| formula | symmetry | case | lab value | theory | result |
|---|---|---|---|---|---|
| tetragonal ordered Sc0.25Ga0.25Al0.5N | P-42m, tetragonal | +3.6% biaxial strain in the (001) plane | - | GW (G0W0@PBE) | calculated E_g (direct) 4.258 eV |
| β-mercury(II) sulfide | - | - | volume = 25.05 Å³/atom (diffraction) | PBE | volume per atom 27 Å3/atom |
| trigonal Al3AsSb2 | P3m1, trigonal | +3% uniaxial strain along [0001] | - | HSE06@PBE | calculated band gap 1.0 eV |
| Be2Ge | Fm-3m | - | - | PBEsol | polycrystalline Poisson's ratio ν (Hill average) 0.276; polycrystalline longitudinal elastic wave velocity v_l 6.484 km/s; S-wave velocity of the polycrystalline material 3.609 km/s; Debye temperature Θ_D from the average sound velocity 514.1 K |